{"formula": "FeIn₃", "sg": "P4₂/mnm", "xc": "HSE06", "remark": "doubtful: a missing or small moment may come from starting with too little spin, or none", "ΔEf [eV per atom]": 0.37}
{"formula": "AgTlTe", "sg": "P4/nmm", "xc": "r²SCAN", "ΔEf [eV per atom]": -0.25, "measured": "AgTlTe (Pnma): formation enthalpy -64 kJ/mol (at 298 K, by electromotive force measurements)"}
{"formula": "AgCuAu₂", "sg": "Pmm2", "xc": "BEEF-vdW", "ΔEf [eV per atom]": 0.00}
{"formula": "MgCuZn₃O₅", "sg": "Imm2", "xc": "SevenNet-l3i5 (machine-learned potential)", "ΔEf [eV per atom]": -1.44}
{"formula": "HgMg₄Se₄Te", "sg": "Imm2", "xc": "r²SCAN", "ΔEf [eV per atom]": -1.13}
{"formula": "LaRh₂Si₂N", "sg": "I4/mmm", "xc": "r2SCAN+D3(BJ)", "ΔEf [eV per atom]": -1.29}
{"formula": "Ru2CuPtO8", "sg": "Immm", "xc": "HSE06", "ΔEf [eV per atom]": -0.62}
{"formula": "Au₃CoNi₂O₆", "sg": "C2/m", "xc": "PBEsol", "remark": "not the ground state", "ΔEf [eV per atom]": -0.66}